Computed values

Within PBEsol, Y4AgCd in P4/mmm is found to have a bulk resistivity × MFP, basal plane of 11.23 10⁻¹⁶ Ω m², a ρλ along the c-axis of 53.85 10⁻¹⁶ Ω m², an isotropic Poisson ratio (VRH) of 0.321, a polycrystalline longitudinal sound velocity of 3.731 km s⁻¹, a S-wave velocity of the polycrystalline material of 1.915 km s⁻¹ and an elastic Debye temperature θD of 213.8 K.
Within PBEsol+D3(BJ), Ba2CdGa2O6 in C2/m is found to have a conduction-band effective mass of 0.34 m_e.
TaB in Cmcm (+1.5% uniaxial strain along [001]) was studied in HSE06, where its cell volume per atom equals 11.3 Å³/atom. In the lab, unstrained TaB (Cmcm) shows a volume of 11.21 Å³/atom (diffraction).
La6N4SO in C2/m was studied in MACE-MPA-0 (machine-learned potential), where its incompressibility equals 103 GPa.
NiZnTe in F-43m was studied in r2SCAN, where its ΔEf equals -0.19 eV/atom.
MgY4Se7 in Cm (+3% uniaxial deformation along [010]) was studied in PBEsol, where its a-axis lattice constant equals 12.89 Å, its unit-cell parameter b equals 4.037 Å, its c lattice constant equals 11.79 Å, its crystal density equals 5.238 g/cm³, its mean NN distance equals 2.768 Å and its minimum first-shell coordination distance d_min of Mg equals 2.654 Å.
Within PBEsol, Sc2CuAl in Amm2 is found to have an isotropic Poisson ratio (VRH) of 0.302, a polycrystalline longitudinal sound velocity of 5.725 km s⁻¹, a S-wave velocity of the polycrystalline material of 3.050 km s⁻¹ and an elastic Debye temperature θD of 383.9 K.
Within HSE06, La4Zn4AsP3 in Imm2 is found to have a density of states N(E) averaged over approximately EF ± 0.4 eV of 0.277 states/eV per atom and a LaZnAs–LaZnP mixing energy (P63/mmc endmembers as reference) of 3.549 meV per atom.